Simulation summary

1. RhNiAl2 (P4/mmm), at 4.5 GPa: MACE-MPA-0 (machine-learned potential) lowest ω_opt(Γ) (< 0 if imaginary) 140.9 1/cm
2. SnSi2Ge3 (Imm2), ε_[010] = -1%, uniaxial: DFT-LDA lowest ω_opt(Γ) (< 0 if imaginary) 61.78 1/cm
3. vacancy-ordered double perovskite cesium palladium(IV) bromide: PET-MAD-S 1.6+D3(BJ) (machine-learned potential) lowest ω_opt(Γ) (< 0 if imaginary) 48.07 1/cm
4. Sn4SSeTe2 (Pmm2): GGA-PBE lowest ω_opt(Γ) (< 0 if imaginary) -96.05 1/cm
5. MoSSe (P-3m1), biaxially strained by -4.5% in the (0001) plane: DFT-LDA lowest ω_opt(Γ) (< 0 if imaginary) 33.81 1/cm
6. berlinite (aluminium orthophosphate) (P3121): DFT-LDA lowest ω_opt(Γ) (< 0 if imaginary) 46.50 1/cm, mean electronic dielectric constant ε_∞ 2.468, static refractive index n(0) averaged over directions 1.571, double refraction (n_e − n_o) 0.010 [measured: electronic permittivity 2.32 (in the basal plane, optical value quoted from Weber's handbook), refractive index 1.524 (berlinite, at 589 nm)]
7. LaLuIn2O6 (R32), in the LaBiIn2O6 lattice: MACE-MPA-0 (machine-learned potential) lowest ω_opt(Γ) (< 0 if imaginary) -169.7 1/cm
8. SrAl2HfO6 (Imm2): SevenNet-0 (machine-learned potential) lowest ω_opt(Γ) (< 0 if imaginary) -181.8 1/cm